Calculated properties

Formula  Space group  Case  Functional  Result  observed
2H-AlN  -  O(N) center, 2.78% O  GGA-PBEsol  a-axis lattice constant 3.118 Å; c 4.998 Å; mean distance between the dopant and its 4 nearest neighbours 1.952 Å; change in cell volume per atom 0.582 %  -
Si2N2O  Cmc21  -  r²SCAN  mass density 2.802 g/cm^3; average nearest-neighbor distance 1.663 Å; a-axis lattice constant 8.888 Å; b-axis length 5.502 Å; c 4.856 Å; average distance d_avg from Si to the 4 nearest atoms 1.699 Å  density 2.84 g/cm³ (sinoite), a = 8.872, b = 5.492, c = 4.849 Å (diffraction, on the paper's own axes)
TiLuN2  P4/mmm  -  GGA-PBEsol  bulk modulus K 237 GPa  -
ZnMgO2  Pmmn  (010) surface, 4.2 Å film  GGA-PBEsol  average nearest-neighbor distance 2.107 Å; height difference between the highest and lowest nuclei in the film 2.246 Å; smallest interatomic separation 2.091 Å  -